Calculated properties

Calculations on KNaSr2Cl6 (R3) (+1.5% strain applied along the [11-20] axis) with HSEsol yield a calculated smallest direct gap of 6.485 eV.
With SevenNet-0 (machine-learned potential), we obtain for Cr3Al (Pm-3n) a volume of 12.3 Å³/atom.
With AM05, we obtain for Si3GeSn2 (P3m1) (-3% (0001) biaxial strain) a density of states within about 0.4 eV of the Fermi level of 0.202 states/eV per atom.
With rev-vdW-DF2, we obtain for Bi8TeSe3O2 (Pm) a density of states within about 0.4 eV of the Fermi level of 0.256 states/eV per atom.
With DFT-PBEsol, we obtain for WFeRu6 (P4/mmm) (remark: not the ground state) a formation energy of 0.09 eV/atom.
Calculations on Ni2CuSn (P4/mmm) with DFT-r2SCAN yield a bulk modulus of 167 GPa.
Calculations on ScIn3AlN5 (Imm2) with r²SCAN+SOC yield a volume of 14.2 Å³/atom.
Calculations on CaCdGa3 (I-4m2) with DFT-PBEsol yield a lowest optical phonon at the zone centre (negative if imaginary) of 55.97 cm⁻¹.
With DFT-PBEsol, we obtain for TaCo3 (I4/mmm) (using the TaIr3 cell parameters) a net magnetic moment of 0.59 μB/atom.
Calculations on Bi2Si3O9 (P6_3/m) (-2.4% strain applied along the [1-100] axis) with DFT-r2SCAN yield a mean electron effective mass of 0.82 m_e.
With r²SCANh, we obtain for AuGaCl4 (I-4) a volume of 27.7 Å³/atom.
Calculations on a two-dimensional (2D) nanosheet of TiSnTeS3 with MACE-MPA-0 (machine-learned potential) (remark: doubtful: differences from other cells or methods may come from unequal k-meshes, smearings or other settings) yield a mean in-plane Young's modulus of the sheet of 44.40 N/m.
With SCAN, we obtain for HfZr3Co4 (Pmmm) (remark: doubtful: it includes the strain energy of another functional's geometry) a formation energy of -0.45 eV/atom.
Calculations on Fe2CoNi4 (Imm2) with GAM yield a net magnetic moment of 1.43 μB/atom.
Calculations on MgBe2Zn2S5 (R3m) (-3% biaxial strain in the (10-10) plane) with mBJ yield a calculated smallest direct gap of 4.234 eV.
With MACE-MPA-0 (machine-learned potential), we obtain for NbW2CN2 (Amm2) (-2% strain applied along the [100] axis) a volume of 10.2 Å³/atom.
Calculations on Sr2PtLi (R3m) (using the Sr2PtZn cell parameters) with DFT-HSE06 yield a density of states within about 0.2 eV of the Fermi level of 0.559 states/eV per atom.
Calculations on TaIr3 (I4/mmm) with DFT-PBEsol yield a lowest optical phonon at the zone centre (negative if imaginary) of 105.4 cm⁻¹.
Calculations on ZnGa3 (P4/mmm) (+1.5% strain along [110], no Poisson relaxation) with rMGGAC yield a calculated band gap of 0.00 eV.
With EV93, we obtain for Ba2AsBr (R-3m) (remark: doubtful) a hole mass (harmonic mean over directions) of 1.705 m_e.
With r²SCAN+D3(BJ), we obtain for A15 V3Pd (Pm-3n) a volume of 13.4 Å³/atom. As measured, it has a volume of 14.07 Å³/atom (diffraction).
With DFT-HSE06, we obtain for PdSiS2Se (C2/m) a calculated smallest direct gap of 2.387 eV.
With DFT-r2SCAN, we obtain for Li3GaN2 (Ia-3) (-1% biaxial strain in the (110) plane) (remark: without LO-TO splitting) a highest zone-center phonon frequency of 773 cm-1.
Calculations on MgAgAlSe3 (Cm) (Cm configuration, 57% heteroatomic pairs) with B1WC yield a calculated band gap of 1.25 eV.
Calculations on Sn2MgO3 (Pmn2_1) (-1% (001) biaxial strain) with DFT-r2SCAN yield a hole mass (harmonic mean over directions) of 0.516 m_e, a median energy of the optical transitions of 4.246 eV, an energy relative to the unstrained cell of 0.921 meV/atom and a mean in-plane stress, positive in tension of -0.671 GPa.
With TASK, we obtain for PuIn2 (Cmmm) (under biaxial strain of +2.25% in the (100) plane, other dimensions fixed) (remark: not the ground state) a net magnetic moment of 0.00 μB/atom.
With DFT-r2SCAN, we obtain for VMoB (Cmcm) a density of 7.708 g/cm³, a mean distance to the nearest neighbour of 2.151 Å, a lattice constant a of 3.090 Å, a lattice constant b of 14.45 Å, a lattice constant c of 3.045 Å and a mean distance from the V site to its 6 nearest neighbours of 2.283 Å.
Calculations on KO (Cmce) (+1.5% uniaxial strain along [100], other dimensions held) with DFT-HSE06 yield a calculated band gap of 3.92 eV.
With PBEsol+DMFT, we obtain for SnHfMoS6 (P3m1) (at 4 GPa) a largest lasting moment of a d shell in the paramagnet of 0.307 μB, a largest instantaneous moment of a d shell of 1.869 μB and a mass enhancement of the quasiparticles of 1.305.
Calculations on Cr3AgO8 (C2/m) with AM05 yield a volume of 13.4 Å³/atom.
Calculations on Zn2SbNi3O8 (R-3m) with DFT-r2SCAN (remark: not the ground state) yield a bulk modulus of 178 GPa.
Calculations on C6H4BrNO (P2_1/c) (at 4 GPa) with DFT (LDA) yield a mean electron effective mass of 3.75 m_e.